First-principles data

CdSbInS4 in I-4, No. 82 was studied in GGA-PBE, where its computed minimum direct energy gap equals 1.476 eV.
Within GGA-PBE, KSrCO3F in P-6m2 (+0.75% uniaxial strain along [0001]) is found to have a computed minimum direct energy gap of 4.172 eV. In the lab, unstrained KSrCO3F (P-6m2) shows an optical gap of 6.36 eV (single crystal, UV transmission cut-off wavelength).
Within HSEsol, InBNP in P3m1, No. 156 is found to have a computed minimum direct energy gap of 0.652 eV.
Within GGA-PBE, AgLi2Sb in F-43m, No. 216 is found to have a computed minimum direct energy gap of 0.185 eV.